First-principles data

vdW-DF3-opt1 run on CdPb3Sn2Te6 in Amm2 finished: average volume per atom = 32 Å^3/atom
PBEsol run on PdPt5 in Cmmm finished: average volume per atom = 15 Å^3/atom
r2SCAN run on ordered Rb0.5K0.5AuSe0.5S0.5 in Amm2, biaxially strained by -0.5% in the (001) plane finished: average volume per atom = 30 Å^3/atom
HSE06+D3 run on Br6PdSe2 in P-1 finished: average volume per atom = 33 Å^3/atom
HSE06 run on Au2BaGaIn in F222 finished: average volume per atom = 25 Å^3/atom
HSE06 run on CaO6Sr2W in C2/m finished: average volume per atom = 14 Å^3/atom; vs expt.: CaO6Sr2W (P21/c): volume = 13.84 Å³/atom (293 K, diffraction)
PET-OMAD-S (machine-learned potential) run on Ga2Se3 in I41md, biaxially strained by +2.4% in the (001) plane finished: average volume per atom = 29 Å^3/atom; vs expt.: unstrained Ga2Se3 (Cc): volume = 24.56 Å³/atom (diffraction)
GFN1-xTB (tight binding) run on CGe3Si2 in P3m1, biaxially strained by +2.4% in the (11-20) plane finished: average volume per atom = 20 Å^3/atom
OFR2 run on Ge2SiTa3Ti3 in P-62m finished: average volume per atom = 16 Å^3/atom
SG4 run on MgRu2Ta in Fm-3m finished: average volume per atom = 15 Å^3/atom
rev-vdW-DF2 run on Sr2TeBr2 in R-3m, +2.25% uniaxial strain along [0001] finished: average volume per atom = 38 Å^3/atom
PBEsol run on AlAs4BGa2 in P-42m finished: average volume per atom = 20 Å^3/atom
r2SCAN+SOC run on CN2Ta3Zr3 in P3m1 finished: average volume per atom = 15 Å^3/atom
PET-OMat-S (machine-learned potential) run on ordered Al0.25In0.75P0.5As0.25Sb0.25 in P1 finished: average volume per atom = 28 Å^3/atom
PBEsol run on ordered Mo0.75W0.25O3 in P1, biaxially strained by +1.5% in the (001) plane finished: average volume per atom = 14 Å^3/atom
HSE06 run on Al3CoNiRu in P4mm, biaxially strained by +1% in the (001) plane finished: average volume per atom = 12 Å^3/atom
HSE06 run on GaInAl2O6 in P-3m1 finished: average volume per atom = 10 Å^3/atom
LDA run on antiperovskite OSnSr3 finished: average volume per atom = 26 Å^3/atom
PBEsol run on C in Fd-3m, -1.2% uniaxial strain along [111] finished: average volume per atom = 6 Å^3/atom; vs expt.: unstrained C (Fd-3m): volume = 5.67 Å³/atom (diffraction)
SevenNet-0 (machine-learned potential) run on FeRh2In in R-3m, +1% biaxial strain in the (0001) plane (remark: not the ground state) finished: average volume per atom = 15 Å^3/atom
PBEsol run on BaSrZn2Sn2 in P-3m1 finished: average volume per atom = 29 Å^3/atom
r2SCAN run on Ca3ZnO4 in Pm finished: average volume per atom = 15 Å^3/atom
r2SCAN run on L10 IrMn in P4/mmm, +2.25% uniaxial strain along [001] finished: average volume per atom = 14 Å^3/atom; vs expt.: unstrained IrMn (P4/mmm): volume = 13.53 Å³/atom (diffraction)
PBEsol run on FeTi4 in I4/m, biaxially strained by +1.6% in the (001) plane finished: average volume per atom = 15 Å^3/atom
r2SCAN run on ordered Ba2Si0.75Ge0.25O4 in Pm finished: average volume per atom = 16 Å^3/atom
HSE06 run on Au2Ga2ScY in C2/m finished: average volume per atom = 20 Å^3/atom
PET-OMAD-S+D3(BJ) (machine-learned potential) run on AgNa2P in Cmcm finished: average volume per atom = 20 Å^3/atom
PBEsol run on AsBaPt2 in I-42d finished: average volume per atom = 27 Å^3/atom
r2SCAN run on luzonite AsCu3S4 finished: average volume per atom = 18 Å^3/atom; vs expt.: AsCu3S4 (Pmn21): volume = 18.27 Å³/atom (diffraction)
PET-OMAD-S (machine-learned potential) run on ordered Cd0.2Hg0.4Zn0.4Te in Imm2 finished: average volume per atom = 32 Å^3/atom
r2SCAN+D3(BJ) run on LiYTeSe in R3m finished: average volume per atom = 25 Å^3/atom
GFN1-xTB (tight binding) run on wurtzite BP in P63mc finished: average volume per atom = 12 Å^3/atom; vs expt.: BP (F-43m): volume = 11.68 Å³/atom (diffraction)